DFT results

Formula, Space group, System, Functional, Remark, Result, experimental value
PtNi3Si4, Pm, -0.5% biaxial strain in the (001) plane, PBEsol, -, volume 12.6 Å³/atom, -
Au3Hg2 intermetallic, C2/m, -, r²SCAN+rVV10, -, density of states within about 0.2 eV of the Fermi level 0.260 states/eV per atom, -
Hf2ZrTiO8 (hafnium zirconium titanium oxide), I-42m, +2% (001) biaxial strain, PBE, -, volume 11.5 Å³/atom, -
TiTaCSi, R3m, 4.5 GPa, PBE, -, calculated band gap 0.00 eV, -
simple cubic antimony, -, -, r²SCAN, -, lattice constant a 3.087 Å; density 6.873 g/cm³; mean distance to the nearest neighbour 3.087 Å; shortest distance from Sb to its first shell of neighbours 3.087 Å; longest distance from Sb to its first shell of neighbours 3.087 Å, "a = 3.16 Å (diffraction); Sb (R-3m): density = 6691 kg/m³, or 6.691 g/cm³ (293 K)"
GaAl3As4 (gallium aluminum arsenide), Amm2, +1.2% (100) biaxial strain, PBEsol, without LO-TO splitting, top optical phonon 370 cm-1, -
Sn2BiTaO6 (tin bismuth tantalum oxide), Pmm2, -, PBE, -, volume 17.3 Å³/atom, -
Sc2Hf2Al3 intermetallic, P6/mmm, -, r²SCAN, -, density of states within about 0.2 eV of the Fermi level 0.738 states/eV per atom, -
Bi2Os2O7 pyrochlore, -, -0.75% (001) biaxial strain, SevenNet-l3i5 (machine-learned potential), -, "energy relative to the unstrained cell 1.038 meV/atom; mean in-plane stress, positive in tension -1.708 GPa", -
Cu, Fm-3m, -, PBE, doubtful, longitudinal speed of sound in a polycrystal 4.886 km/s; transverse speed of sound in a polycrystal 2.433 km/s; elastic Debye temperature 356.1 K, "longitudinal speed of sound = 4600 m/s (293 K), transverse speed of sound = 2.26 km/s (polycrystal, 293 K), Debye temperature = 343 K (fcc)"
TaNb3P4 (tantalum niobium phosphide), P1, Cm site ordering, PBE, -, volume 16.0 Å³/atom, -
AgCuCr2O4 (silver copper chromium oxide), C2/m, -, r²SCAN0, -, calculated band gap 4.15 eV, -
Sr2TiFeO6 (strontium titanium iron oxide), Fm-3m, uniaxially strained by +3% along [110], vdW-DF2, -, volume 12.7 Å³/atom, -
YInN2 (yttrium indium nitride), R-3m, -, LAK, -, calculated smallest direct gap 2.458 eV, -
HfTiVTe6 (hafnium titanium vanadium telluride), P3m1, -, PBE+D3(BJ), -, density of states within about 0.2 eV of the Fermi level 0.517 states/eV per atom; spin polarisation near the Fermi level 35.40 %; largest spin moment on one atom 1.269 μB, -
Li2TaPO6, P4/m, -, SevenNet-l3i5 (machine-learned potential), without LO-TO splitting, top optical phonon 919 cm-1, -
ZrTi2NbSi8 (zirconium titanium niobium silicide), Pmm2, -, WC, -, calculated band gap 0.00 eV, -
Sr5V2SbO10, Cm, -, PBE+U, -, lattice constant a 7.818 Å; lattice constant b 7.782 Å; lattice constant c 9.652 Å; β of the conventional cell 113.9 °, -
BaCaTiO4, I4mm, +1.6% biaxial strain in the (100) plane, MACE-MPA-0 (machine-learned potential), -, volume 14.7 Å³/atom, -
NaCl-type cerium monoxide, -, -1% (111) biaxial strain, SevenNet-0 (machine-learned potential), -, "energy relative to the unstrained cell 1.890 meV/atom; mean in-plane stress, positive in tension -1.940 GPa", -
HfZrS3Se, -, 2D form, r²SCAN, -, calculated smallest direct gap 1.067 eV, -
CSiO4, P2_1, -, PBEsol, -, bulk modulus 59 GPa, -
RuCo3Si4, R3, "+2% biaxial strain in the (0001) plane, other dimensions held", LDA, -, calculated band gap 0.00 eV, -
Ti5FeSn3 intermetallic, P6_3/mcm, -, PBE, -, lattice constant a 8.253 Å; lattice constant c 5.472 Å, -